{"formula": "As1 Cd1 Fr1", "sg": "P4/nmm", "xc": "r2SCAN+rVV10", "cell volume per atom [Å3/atom]": 32.1}
{"formula": "pyrite-type ZnS2", "case": "(5 1 1) facet", "xc": "r2SCAN", "γ_surf [J/m2]": 0.43}
{"formula": "As1 O2", "sg": "Pna2_1", "xc": "derived from HSE06, and from the study of self-trapping (r2SCAN+rVV10, with the carrier's self-interaction removed), with any spin-orbit correction", "calculated separation of the self-trapped hole level from the CBM (any SOC correction included in the gap) [eV]": 2.17}
{"formula": "Mg26 S27 Zn1", "sg": "F-43m", "xc": "r2SCAN, averaged at 300 K, over all directions", "average hole effective mass [m₀]": 2.14}
{"formula": "Ni2IrPt2AgAu", "sg": "Cmmm", "xc": "r2SCAN+rVV10", "modulus of rigidity (G) [GPa]": 72, "Young's modulus E [GPa]": 193}
{"formula": "GdAsO3", "sg": "Pnma", "xc": "r2SCAN", "ΔEf [eV/atom]": -2.53}
{"formula": "Cs2 O4 W1", "sg": "Pnma", "case": "(0 1 2) facet", "xc": "r2SCAN+rVV10", "remark": "perhaps lowered by a distortion", "γ_surf [J/m2]": 0.38}
{"formula": "Cu3 Ni1", "sg": "Pm-3m", "case": "(1 1 1) facet", "xc": "RPBE", "remark": "on (111), nearest to Ni", "ΔE‡(H2S* dissociation, RPBE) [eV]": 0.20, "H2S dissociation TS energy (RPBE) [eV]": -0.13, "RPBE dissociative adsorption energy of H2S (adjacent fragments) [eV]": -0.88}
{"formula": "Cu1 In1 S4 Ta2", "sg": "P3m1", "xc": "r2SCAN+rVV10", "density ρ [g/cc]": 7.59, "formation energy ΔEcp relative to the most competing phases [meV atom⁻¹]": 38, "cohesive energy [eV/atom]": 5.43, "DOS(EF) [per eV per atom]": 0.21}
{"formula": "ordered In0.5Ga0.25Al0.25P", "sg": "P222_1", "xc": "r2SCAN+rVV10", "ΔEf [eV/atom]": -0.48}
{"formula": "F1 Mg1 N1 Se2 Y2", "sg": "P-1", "case": "(2 0 1) facet", "xc": "r2SCAN", "γ_surf [J/m2]": 0.60}
{"formula": "Cd1 Li2 Se4 Sn1", "sg": "I-42m", "xc": "HSE06", "calculated energy band gap [eV]": 2.21, "expt.": "Cd1 Li2 Se4 Sn1 (Pna21): band gap = 2.2 eV (powder, diffuse reflectance)"}
{"formula": "antiferroelectric KCN", "xc": "r2SCAN", "bulk elastic modulus [GPa]": 18, "expt.": "KCN (cubic, Fm-3m): bulk modulus = 14.3 GPa (single crystal, 298 K, derived from single-crystal elastic constants)"}
{"formula": "Al4 Rh1 Sr1", "sg": "Cmcm", "case": "(0 1 1) facet", "xc": "r2SCAN", "γ_surf [J/m2]": 1.08}
{"formula": "ordered Sr0.5Ca0.5BeO2", "sg": "I-4", "xc": "r2SCAN+rVV10", "cell volume per atom [Å3/atom]": 10.6}
{"formula": "Mo2 O8 Th1", "sg": "I4/m", "xc": "r2SCAN", "bulk elastic modulus [GPa]": 31}
{"formula": "Al1 Cu1 Mg3 Te5", "sg": "P2_1", "xc": "r2SCAN+rVV10", "calculated energy band gap [eV]": 2.24}
{"formula": "As7 Cu23 S32 Th1 Zn1", "sg": "Cm", "xc": "r2SCANh", "density ρ [g/cc]": 4.64, "formation energy ΔEcp relative to the most competing phases [meV atom⁻¹]": 40}
{"formula": "Bi1 In1 O3", "sg": "Pnma", "xc": "HSE06", "total magnetic moment per atom [μ_B/atom]": 0.00}
{"formula": "Al3 Co4 Lu1 Y4", "sg": "Cmcm", "case": "(0 1 0) facet", "xc": "r2SCAN", "γ_surf [J/m2]": 1.34}
{"formula": "In3 Te2", "sg": "P-3m1", "case": "no spin", "xc": "r2SCAN+rVV10", "density ρ [g/cc]": 6.24, "cohesive energy [eV/atom]": 2.89, "DOS(EF) [per eV per atom]": 0.321}
{"formula": "B13 Be2 Y1", "sg": "C2/m", "xc": "r2SCAN+rVV10", "density ρ [g/cc]": 3.23, "formation energy ΔEcp relative to the most competing phases [meV atom⁻¹]": 141, "cohesive energy [eV/atom]": 6.01, "DOS(EF) [per eV per atom]": 0.06}
{"formula": "Al7 Ti8 W17", "sg": "Fm-3m", "case": "(2 1 0) facet", "xc": "r2SCAN", "γ_surf [J/m2]": 2.66}
{"formula": "Nb3HC2O", "sg": "P-3m1", "xc": "r2SCAN", "calculated energy band gap [eV]": 0.00}